First-principles data

## Ni4N (P-43m), +2% biaxial strain in the (001) plane
PET-MAD-S 1.6 (machine-learned potential) results
energy relative to the unstrained cell: 1.318 meV/atom
mean in-plane stress, positive in tension: 0.914 GPa

## MoReS2Se2 (Cm), -2.4% uniaxial strain along [010], other dimensions held
PBE+D3(BJ) results
remark: doubtful: the cells may differ in a second way, such as a distortion that only some of them made, so their differences needn't come from the stated change
density of states within about 0.4 eV of the Fermi level: 0.397 states/eV per atom
energy relative to the unstrained cell: 7.494 meV/atom
uniaxial stress, positive in tension: -4.553 GPa

## ordered InP₀.₅Sb₀.₅ (R3m), at 8 GPa
PBEsol results
remark: doubtful
density of states within about 0.2 eV of the Fermi level: 0.042 states/eV per atom

## SnSi2O6 (C2), +2.4% biaxial strain in the (100) plane
PBEsol results
energy relative to the unstrained cell: 2.128 meV/atom
mean in-plane stress, positive in tension: 1.239 GPa

## IrPtO₄ (P3̄m1), biaxial ε_∥ = +0.8%, (0001) plane
LDA results
calculated band gap: 0.00 eV

## L21 VFe₂Al, uniaxial strain ε = -4.5% along [001]
PBE results
volume: 11.4 Å³/atom

## InTiAs₂ (P3m1)
PET-OMat-S (machine-learned potential) results
lowest optical phonon at the zone centre (negative if imaginary): 35.07 cm⁻¹

## rutile titanium(IV) oxide (P4₂/mnm), biaxial ε_∥ = -3%, (001) plane
PBEsol results
remark: without LO-TO splitting
highest zone-center phonon frequency: 852 cm-1
observed: unstrained TiO2 (rutile, P42/mnm): highest zone-centre phonon = 826 cm⁻¹ (Raman)